{"compound": "PdLi2O2", "space_group": "No. 71", "method": "DFT (PBEsol)", "bulk modulus B [GPa]": 99}
{"compound": "AlB2-type zirconium diboride", "space_group": "No. 191", "method": "DFT (PBEsol)", "C33 [GPa]": 455.7, "C44 [GPa]": 265.1, "highest Γ-point phonon frequency of the simulation cell [1/cm]": 781.3, "νH": 0.134, "longitudinal sound velocity vl (polycrystalline) [km s⁻¹]": 9.635, "aggregate shear-wave velocity VS [km s⁻¹]": 6.265, "expt.": "C33 = 436.1 GPa (single crystal, 300 K), C44 = 247.5 GPa (single crystal, 300 K), Poisson's ratio = 0.144 (AlB2 type)"}
{"compound": "B2 ScAg", "space_group": "Pm-3m", "method": "DFT (PBEsol)", "electron-phonon resistivity at 300 K [uOhm cm]": 22.1}
{"compound": "HfZrC2", "space_group": "No. 123", "method": "DFT (PBEsol)", "mass density [g/cm³]": 9.778, "nearest-neighbor distance averaged over all atoms [Å]": 2.319, "unit-cell edge length a [Å]": 3.280, "length of lattice vector c [Å]": 4.637, "mean distance d_avg of the 6 nearest atoms from the Hf site [Å]": 2.319}
{"compound": "beta-silicon carbide", "system": "at 6 GPa", "method": "DFT (PBEsol)", "CBM effective mass [m₀]": 0.29, "expt.": "SiC (zincblende, F-43m) at ambient pressure: electron mass = 0.31 m_e"}
{"compound": "Mo2TiCN2", "space_group": "No. 187", "method": "DFT (PBEsol)", "mass density [g/cm³]": 7.893, "nearest-neighbor distance averaged over all atoms [Å]": 2.146, "unit-cell edge length a [Å]": 2.860, "length of lattice vector c [Å]": 8.310, "mean distance d_avg of the 6 nearest atoms from the Mo site [Å]": 2.152}
{"compound": "zircon lutetium orthovanadate", "system": "at 6 GPa", "method": "DFT (PBEsol)", "unit-cell edge length a [Å]": 6.920, "length of lattice vector c [Å]": 6.129, "mass density [g/cm³]": 6.559, "nearest-neighbor distance averaged over all atoms [Å]": 1.782, "smallest first-neighbour distance of vanadium [Å]": 1.699, "maximum distance from V to its first-shell neighbors [Å]": 1.699, "expt.": "LuVO4 (zircon type, I41/amd) at ambient pressure: density = 6.23 g/cm³; LuVO4 (zircon-type, I41/amd): a = 7.024, c = 6.229 Å (single crystal, 296 K, single-crystal X-ray diffraction)"}
{"compound": "zincblende cadmium selenide", "system": "at 1.5 GPa", "method": "DFT (PBEsol)", "mean κ_lat (T = 300 K) [W/(m K)]": 7.147, "isotopically pure lattice thermal conductivity κ_pure at 300 K, averaged over x, y and z [W/(m K)]": 7.382, "expt.": "CdSe (hexagonal, P63mc) at ambient pressure: thermal conductivity = 0.09 W/(cm K)"}
{"compound": "Ru2AlSi", "space_group": "P4/mmm", "system": "2 + 2 superlattice", "method": "DFT (PBEsol)", "mass density [g/cm³]": 8.402, "nearest-neighbor distance averaged over all atoms [Å]": 2.510, "unit-cell edge length a [Å]": 2.932, "length of lattice vector c [Å]": 11.82, "mean separation ⟨d⟩ between aluminum and its 8 closest neighbors [Å]": 2.582, "mean separation ⟨d⟩ between silicon and its 8 closest neighbors [Å]": 2.513}
{"compound": "rutile germanium dioxide", "method": "PBE0", "calculated band gap Eg [eV]": 4.34, "expt.": "band gap = 4.68 eV (rutile)"}
{"compound": "Na3LiBr4", "space_group": "Pm-3m", "method": "PET-OMAD-S (machine-learned potential)", "arithmetic mean of the Voigt and Reuss shear moduli [GPa]": 13.33, "Young's modulus (Voigt–Reuss–Hill average) [GPa]": 33.26, "highest Γ-point phonon frequency of the simulation cell [1/cm]": 167.0, "νH": 0.248, "longitudinal sound velocity vl (polycrystalline) [km s⁻¹]": 3.459, "aggregate shear-wave velocity VS [km s⁻¹]": 2.003}
{"compound": "cubic Laves phase Ni2Sc", "method": "DFT (r2SCAN)", "near-Fermi-level density of states (DOS, window half-width ≈ 0.2 eV) [states/eV per atom]": 0.657}